Simulation summary

compound, space group, system, functional, remark, cell volume per atom [Å^3/atom], experiment
GeBi2Te4, R-3m, -1% equibiaxial strain in (0001), GFN1-xTB (tight binding), -, 28.0, unstrained GeBi2Te4 (R-3m): volume = 29.61 Å³/atom (diffraction)
Ag2InSbO5, P4mm, -, DFT (PBE), -, 15.0, -
BaHfN2, R3m, -, DFT (PBEsol), -, 19.4, -
ordered MgSe0.8Te0.2, I-4m2, -, DFT (PBE), -, 28.3, -
rutile SnO2, -, -, DFT (PBEsol), -, 12.1, volume = 11.92 Å³/atom (diffraction)
Na2SnCSiO7, P21/m, -, DFT (PBEsol), -, 13.3, -
ScBi2FeO6, R3, +1.5% equibiaxial strain in (0001), PET-OMat-S (machine-learned potential), not the ground state, 13.7, -
ordered Ga1.5Al0.5O3, Cm, under 10 GPa, DFT (PBE), -, 10.0, -